crystal; symmetry; experiment; functional; result
AlGaIn2O6; Cm; -; DFT (PBEsol); electron band mass 0.23 m0
KSb2NbO6; P4mm; -; DFT (PBE); harmonic mean of the directional hole effective masses 5.920 m0
NiTbSb; F-43m; -; DFT (PBEsol); maximum local spin moment 5.922 Bohr magnetons
Al2LuLaO6; I-42m; -; HSE06@PBE; calculated Eg 5.61 eV
MgCdW2O6; R3; -; PET-MAD-S 1.6 (machine-learned potential); lowest zone-center optical phonon frequency (negative if imaginary) -173.3 1/cm
Ga2AlN3; Cmcm; Ga2AlN3 (alloy, P63mc): band gap 4.09 eV (film, photoluminescence peak); HSE06@PBE; calculated Eg 2.95 eV
Al3Ga2Sc3N8; Pm; -; SCAN; calculated direct band gap 3.272 eV
ordered MgSe0.75Te0.25; P3m1; -; DFT (PBE); electron band mass 0.19 m0